DFT results

Compound; Space group; Case; Functional; Remark; Result; measured
PaH2; Fm-3m; -; GGA-PBEsol; -; magnetic moment 0.31 μB per atom; -
PtSnS; #29; -; r2SCAN, averaged at 300 K; -; ⟨m_h*⟩ 0.50 m_0; -
Ga₃AsSe₂; #156; -; r2SCAN+D4; -; magnetic moment 0.00 μB per atom; -
YZrCu₄Si₄; #123; -; GGA-PBEsol; -; "λ⟨ω²⟩ 148 meV²; logarithmic average phonon frequency ω_log 21.4 meV"; -
beta1-Mg₃In; -; -; r²SCAN; -; "majority-minus-minority spin polarisation of the current 0.0 %; minimum plasma frequency over all directions 5.88 eV; largest plasma energy ħω_p along any direction 6.00 eV; ρλ figure of merit 13.2 10⁻¹⁶ Ω m²; ρ_0λ along the optimal transport axis 13.0 10⁻¹⁶ Ω m²; resistivity times electron mean free path along the axis where the product is largest 13.6 10⁻¹⁶ Ω m²"; -
KPt₂P₂; #139; substrate: MgO(001); r²SCAN; -; "misfit strain for the best simple lattice match to MgO(001) 0.5 %; epitaxial strain on MgO(001) at the optimal symmetry-conserving lattice match 0.5 %; minimum matching area on MgO(001) within 2% lattice mismatch 18 Å²"; -
zinc-blende AlP; F-43m; -; r²SCAN; -; calculated minimum vertical gap between the valence and conduction bands 3.91 eV; smallest direct gap 3.62 eV (experimental value from Madelung's handbook)
Cs2HF; P4/mmm; -; the Bethe-Salpeter equation (on r2SCAN's bands); -; "BSE binding energy of the lowest singlet exciton 0.535 eV; splitting between the lowest singlet and the lowest bright exciton 0.000 meV; total oscillator strength of the first bright excitonic transition 1.54 per nm³; first bright exciton's oscillator strength in its most strongly absorbed polarisation 4.6 per nm³; ΔE_ST 258.4 meV"; -
AuRhS2; R-3m; -; r²SCAN; without LO-TO splitting; highest-frequency Γ mode without LO–TO splitting 440 cm-1; -
Y₂Zn₁₇; #166; -; r²SCAN; -; "calculated density 7.29 g/cc; E_compound − E_competing phases -11 meV atom⁻¹; E_coh 2.03 eV per atom; electronic DOS g(E_F) 0.21 per eV per atom"; -
tricalcium tungstate (Ca₃WO₆); #14; -; HSE; -; mean atomic volume 12.9 Å³ per atom; volume 12.91 Å³/atom (diffraction)
Ti₄CNF₄; #10; -; r2SCAN+rVV10; -; "smallest principal value of ħω_p 0.18 eV; flat-surface absorptance averaged over the solar spectrum 43 %; Q_LSP (−ε′/ε″) at 633 nm 0.00; optical reflectivity at a wavelength of 633 nm 54 %"; -
CaTaN2; Fd-3m; -; GGA-PBEsol; -; magnetic moment 0.00 μB per atom; -
Li₂MnO₂; #164; -; r²SCAN; -; "site magnetic moment (max.) 4.22 μ_B; μ_0M_s 0.00 T; energy change from FM to the most stable non-FM ordering -31 meV per magnetic atom"; -
RbBa₄Bi₃O; #140; -; r2SCAN+rVV10; -; mean atomic volume 38.2 Å³ per atom; -
strontium titanate (SrTiO₃); #46; temperature: 300, grain: 20; Boltzmann equation in r2SCAN; -; "r2SCAN BTE lattice thermal conductivity at 300 K, averaged over x, y and z 5.44 W m⁻¹ K⁻¹; κ_L (r2SCAN, T = 300 K, grain size 20 nm) 4.8 W m⁻¹ K⁻¹"; SrTiO3 (Pm-3m): thermal conductivity 10 W/(m K) (295 K)